Within DD-RSH-CAM with spin-orbit coupling, ordered AgTe₀.₅S₁.₅ [Cc, monoclinic] is found to have a computed energy band gap of 2.2 eV. CdAlSbTe [R3m] was studied in DD-RSH-CAM with spin-orbit coupling, where its computed energy band gap equals 1.6 eV. Within HSE, YSeBr [Pmmn, orthorhombic] is found to have a computed energy band gap of 3.3 eV. GeAs₂ [Pbam, orthorhombic] was studied in r²SCAN+D4, where its computed energy band gap equals 1.0 eV. Experimentally, GeAs2 (Pbam) has a band gap of 1.06 eV (orthorhombic GeAs2 type). Zn2TeSe [R3m] was studied in G0W0 with spin-orbit coupling, where its computed energy band gap equals 1.6 eV. In the lab, ZnSe0.5Te0.5 (alloy, F-43m) shows a band gap of 2.3 eV. Within HSE, α-Sm2S3 [Pnma] (remark: 4f levels left out) is found to have a computed energy band gap of 1.3 eV. In the lab, it shows a band gap of 1.71 eV (orthorhombic). Rh₂BaSi₉ [C2/c, monoclinic] was studied in G0W0 with spin-orbit coupling, where its computed energy band gap equals 0.4 eV. Tl2S3 [P61] was studied in r²SCAN, where its computed energy band gap equals 0.6 eV. Within HSE, TbNaO₂ [I4₁/amd, tetragonal] (remark: 4f levels left out) is found to have a computed energy band gap of 5.7 eV. Within HSE, double perovskite TaAlSr₂O₆ is found to have a computed energy band gap of 5.2 eV. ordered HgTe₀.₂₅Se₀.₅S₀.₂₅ [I4̄2m, tetragonal] was studied in HSE, where its computed energy band gap equals 0.0 eV. Sn₇MnO₁₆ [Immm, orthorhombic] was studied in r²SCANh, where its computed energy band gap equals 2.8 eV. Experiment gives Sn0.875Mn0.125O2 (rutile (cassiterite), P42/mnm) an optical gap of 3.55 eV (doped, film, 300 K, optical absorption).